DFT results

Compound  Symmetry  System  Functional  Calculated Eg [eV]  measured
Ge2O3  Cmcm  -  HSE06@PBE  3.40  -
ordered InP0.5As0.5  I-42d  +1.5% uniaxial strain along [001]  DFT (PBE)  0.00  -
L11 PtCo  -  -  DFT (PBE)  0.00  PtCo (P4/mmm): band gap = 0 eV (metallic, no gap)
PbSrH4  P4/nmm  -  rev-vdW-DF2  0.83  -
Sn2SSe3  P2/m  +1.2% biaxial strain in the (001) plane  optB88-vdW  0.38  -
ReO3-type WO3  -  +0.8% biaxial strain in the (111) plane  HSE06@PBE  2.15  WO3 (P21/c): band gap = 2.7 eV (n-type)
Li3Mn  P4/mmm  -  vdW-DF2  0.00  -
WMoSe4  P-6m2  +1% biaxial strain in the (0001) plane  GW (G0W0 from PBE)  1.16  Mo0.5W0.5Se2 (monolayer, P63/mmc): optical gap = 1.63 eV (monolayer, 12 K, photoluminescence)
TiNbRu4  F-43m  -  DFT (PBE)  0.00  -
ordered Si0.5Ge0.5  R3m  -  HSEsol  0.90  Si0.5Ge0.5 (alloy, amorphous): optical gap = 1.43 eV (film, hydrogenated a-Si,Ge:H, about 50 at.% Ge, magnetron sputtered, Tauc plot)
Al2W3Zr3C4  P-3m1  -  DFT-LDA  0.00  -
Be4HgSSe4  Imm2  -  DFT (PBEsol)  1.62  -
MoNbSi4  Cmmm  -  WC  0.00  -
2H-WSSe  P63mc  +2% biaxial strain in the (0001) plane, other dimensions held  GW (G0W0 from PBE)  1.16  WSSe (P3m1): optical gap = 1.9 eV (film, 1 layer, 0 K, photoluminescence)
NiCoRuSi6  P3m1  +5.4% shear strain between [1-100] and [11-20]  r2SCAN meta-GGA  0.00  -
ordered Sn0.125Si0.875  R3m  +1% biaxial strain in the (0001) plane  DFT (PBEsol)  0.00  -
Mo2TiN3  P-6m2  -  r2SCAN meta-GGA  0.00  -
In3P2As  P3m1  -  GW (G0W0 from PBE)  0.84  -
Ti3PbSr2O9  P4/mmm  at 16 GPa  PW91  2.04  -
beta-AlNi  -  +1% biaxial strain in the (001) plane  r2SCAN meta-GGA  0.00  unstrained AlNi (CsCl structure, Pm-3m): band gap = 0 eV (metallic, no gap)
TiSi2O6  C222  -  HSEsol  5.99  -
wolframite-type ScTaO4  P2/c  -  DFT (PBEsol)  4.08  -
AgLiCl2  P4/mmm  -  HSE06 hybrid DFT  2.86  -
GaIn2BP4  Pm  -  DFT (PBEsol)  0.27  -
GaScYN3  Imm2  -  SCAN  1.35  -
SnO  Cmc2_1  -  HSE03  1.91  SnO (P4/nmm): band gap = 0.7 eV
HfNaTeSe  R3m  at 8 GPa  r2SCAN+rVV10  0.00  -
MnZnF4  P4/mmm  -  r2SCAN+rVV10  1.99  -
Ti2ScYO6  P-3m1  on the lattice of YScAl2O6  DFT (PBEsol)  0.00  -
NbHf2ZrN4  Cmmm  +2.4% uniaxial strain along [010]  DFT (PBE)  0.00  -
spinel Mg2SiO4  -  -  HSE06@PBE  6.93  Mg2SiO4 (forsterite, Pnma): band gap = 8.7 eV (300 K, normal-incidence specular reflectance)
rutile GeO2  -  +1.12% shear strain between [110] and [001]  r2SCAN meta-GGA  2.30  unstrained GeO2 (rutile, P42/mnm): band gap = 4.6 eV